According to r2SCAN, Ni<sub>2</sub>AuSn<sub>4</sub> (R-3m, no. 166) (under 16 GPa pressure) has a density of states within about 0.2 eV of the Fermi level of 0.260 states/eV per atom.

According to HISS+SOC, C<sub>4</sub>H<sub>6</sub>AuF<sub>6</sub>N<sub>2</sub>P (Pa-3, no. 205) (uniaxially strained by -1% along [110]) has a calculated band gap of 5.99 eV.

According to r2SCAN+D3(BJ), PtTaS<sub>2</sub>Se<sub>2</sub> (C2/m, no. 12) has a density of states within about 0.2 eV of the Fermi level of 0.569 states/eV per atom.

At the HSE06 level, yttrium(III) selenide (P-3m1, no. 164) (under +0.75% shear between [1-100] and [0001]) (remark: doubtful) shows a mean electron mass of 0.37 electron masses.

According to SevenNet-0 (machine-learned potential), Mn5Ni (Amm2) (+1% uniaxial strain along [010]) has an energy relative to the unstrained cell of 0.581 meV/atom and a uniaxial stress, positive in tension of 1.655 GPa.

At the PET-OMAD-S+D3(BJ) (machine-learned potential) level, Sc<sub>6</sub>WO<sub>12</sub> (R-3, no. 148) ((0001) biaxial strain, ε = +1.2%) shows a volume of 11.2 Å³ per atom. When unstrained Sc6WO12 (R-3) is measured, the volume is 11.66 Å³/atom (diffraction).

According to HSE06, Sc<sub>2</sub>Nb<sub>2</sub>Fe<sub>2</sub>SiGe<sub>3</sub> (Cm, no. 8) ((100) biaxial strain, ε = -0.75%) has a volume of 15.5 Å³ per atom.

At the r2SCAN+SOC level, SmSF (P4/nmm) (at 8 GPa) shows a density of states within about 0.2 eV of the Fermi level of 0.843 states/eV per atom, a largest spin moment on one atom of 4.922 μB and a largest orbital moment on one atom, in size of 0.470 μB.